Computed values

[DFT-HSE06] Pb6S2Te3Se (Cm, No. 8): atomic volume = 31.0 Å^3/atom
[DFT-HSE06] TiHfSb (I4mm): atomic volume = 19.9 Å^3/atom
[DFT-r2SCAN] Sr2SnO2SeS (Cm, No. 8), (100) plane strained biaxially by -0.5%: atomic volume = 20.6 Å^3/atom
[OFR2] Mg5ZnTe6 (P-31m, No. 162): atomic volume = 25.1 Å^3/atom
[PET-OMAD-S (machine-learned potential)] HfZrVN2 (R3m, No. 160): atomic volume = 12.4 Å^3/atom
[r2SCAN+rVV10] CdZnAl3InO8 (Cm, No. 8): atomic volume = 10.8 Å^3/atom
[DFT-HSE06] Li2CdSnS3Se (Cm): atomic volume = 23.5 Å^3/atom
[DFT-HSE06] Ba2PdPtGe6 (Amm2, No. 38): atomic volume = 21.6 Å^3/atom
[DFT-r2SCAN] In4GaAsSb4 (Imm2, No. 44): atomic volume = 32.5 Å^3/atom
[DFT-r2SCAN] Ga2In2AsSb3 (R3m, No. 160): atomic volume = 30.5 Å^3/atom
[DFT-r2SCAN] SiSn (Pmma, No. 51), under an applied pressure of 8 GPa: atomic volume = 24.4 Å^3/atom
[PET-OMAD-S (machine-learned potential)] MgTe (F-43m), -2% uniaxial strain along [110]: atomic volume = 33.2 Å^3/atom [experiment: unstrained MgTe (P63mc): volume = 32.42 Å³/atom (diffraction)]
[DFT-HSE06] Pd2Si3 (P63/mmc): atomic volume = 15.6 Å^3/atom
[LAK] Ca3AgGa2 (P4/mmm): atomic volume = 25.6 Å^3/atom
[DFT-r2SCAN] CdBe4S4Se (I-4m2): atomic volume = 16.8 Å^3/atom
[MACE-MPA-0 (machine-learned potential)] wakefieldite (YVO4): atomic volume = 13.9 Å^3/atom [experiment: volume = 13.28 Å³/atom (diffraction)]
[TM] TaNb3TiN5 (P3m1): atomic volume = 10.6 Å^3/atom
[DFT (LDA)] LaInTe2 (R3m, No. 160), uniaxial [11-20] strain of +2%: atomic volume = 34.9 Å^3/atom
[DFT (LDA)] CaSO4 (Pmn21): atomic volume = 12.1 Å^3/atom [experiment: CaSO4 (Cmcm): volume = 12.72 Å³/atom (diffraction)]
[SOGGA] AgAlS2 (P3m1), -0.8% biaxial strain in the (11-20) plane: atomic volume = 17.5 Å^3/atom [experiment: unstrained AgAlS2 (P3m1): volume = 18.14 Å³/atom (diffraction)]
[DFT-r2SCAN] ZrTiNbN3 (I4mm, No. 107): atomic volume = 10.9 Å^3/atom
[DFT-PBEsol] B4PAsSb2 (R3m), -0.5% uniaxial strain along [11-20]: atomic volume = 15.1 Å^3/atom
[optB88-vdW] L12 Ni3Fe (Pm-3m, No. 221), (001) plane strained biaxially by +2.4%: atomic volume = 11.2 Å^3/atom [experiment: unstrained Ni3Fe (Pm-3m): volume = 11.14 Å³/atom (diffraction)]
[DFT-r2SCAN] Al3BNP3 (Cm, No. 8), under an applied pressure of 4 GPa: atomic volume = 15.1 Å^3/atom